Formula  Symmetry  Functional  Volume per atom [Å³ per atom]  expt.
wurtzite CdS  P63mc  r2SCAN+D4  25.1  volume 25.12 Å³/atom (diffraction)
sursassite (Mn<sub>2</sub>Al<sub>3</sub>Si<sub>3</sub>O<sub>11</sub>(OH)<sub>3</sub>)  -  vdW-DF3-opt2  9.2  volume 9.33 Å³/atom (diffraction)
tetragonal AuCsBr3 perovskite  -  r2SCAN-L  35.0  -
BaCuSeF  P4/nmm  DFT (LDA)  18.9  -
Sm2O3  C2/m  BEEF-vdW  15.4  volume 14.97 Å³/atom (diffraction)
kesterite-type copper zinc tin sulphide  -  AM05  19.5  volume 20.02 Å³/atom (293 K, diffraction)
Heusler Co<sub>2</sub>MnSi  Fm-3m, No. 225  PBE+D3  10.8  volume 11.09 Å³/atom (diffraction)
zinc-blende manganous sulfide  -  PBE0  22.1  volume 21.95 Å³/atom (diffraction)
KAg2PS4  I-42m  BLYP  25.4  volume 22.56 Å³/atom (diffraction)
α-scandium  -  revTPSS  24.2  volume 24.81 Å³/atom (diffraction)
MgCu2-type LuAl<sub>2</sub>  -  DFT-PBEsol  18.8  -
7M weberite calcium pyrotantalate  -  r2SCAN+rVV10  12.8  Ca2Ta2O7 (Fd-3m): volume 12.67 Å³/atom (diffraction)
Ba<sub>2</sub>SmInTe<sub>5</sub>  Cmc2<sub>1</sub>, No. 36  rVV10  37.8  volume 35.76 Å³/atom (153 K, diffraction)
EuSe<sub>2</sub> (europium diselenide)  I4/mcm, No. 140  DFT-PBEsol  24.4  -
hP12-WB2  P63/mmc  MS2  9.0  volume 8.91 Å³/atom (diffraction)
Heusler Pd<sub>2</sub>HfAl  -  revPBE+D3  15.8  -